crystal; symmetry; case; theory; result; experimental value
NiAgSn; I4/mmm; -; DFT-LDA; atomic volume 16.5 Å³/atom; -
Mn2CoGe; F-43m; -; MS-PBEl; magnetic moment per atom 2.00 μB/atom; saturation moment per atom = 0.7475 μB (polycrystal, 5 K, SQUID)
MgAg2GeS4; P-42m; -; GGA-PBEsol; "C33 81.67 GPa; C44 25.84 GPa; polycrystalline Poisson's ratio ν (Hill average) 0.376; longitudinal wave velocity of the polycrystalline aggregate 4.606 km/s; aggregate shear-wave velocity VS 2.054 km/s; Debye temperature derived from elastic moduli 247.3 K"; -
monoclinic AgAl7; P2/m; -; GGA-PBEsol; resistivity ρ at 300 K 6.2 μΩ cm; -
monoclinic InGa3NAs3; Pm; (010)-plane biaxial strain: +3%; GGA-PBEsol; "near-Fermi-level density of states (DOS, window half-width ≈ 0.2 eV) 0.092 states/eV per atom; strain-induced change in total energy 17.96 meV atom⁻¹; average of the two in-plane principal stresses (tension taken as positive) 4.467 GPa"; -
monoclinic PbZnBr2I2; C2/m; -; HSE06+D3(BJ); computed bandgap energy 3.07 eV; -
NaTl3Br4; Cmmm; +3% uniaxial strain along [010]; DFT-LDA; computed bandgap energy 1.93 eV; -
tetragonal V4Rh; I4/m; -; SevenNet-l3i5 (machine-learned potential); bulk modulus B 175 GPa; -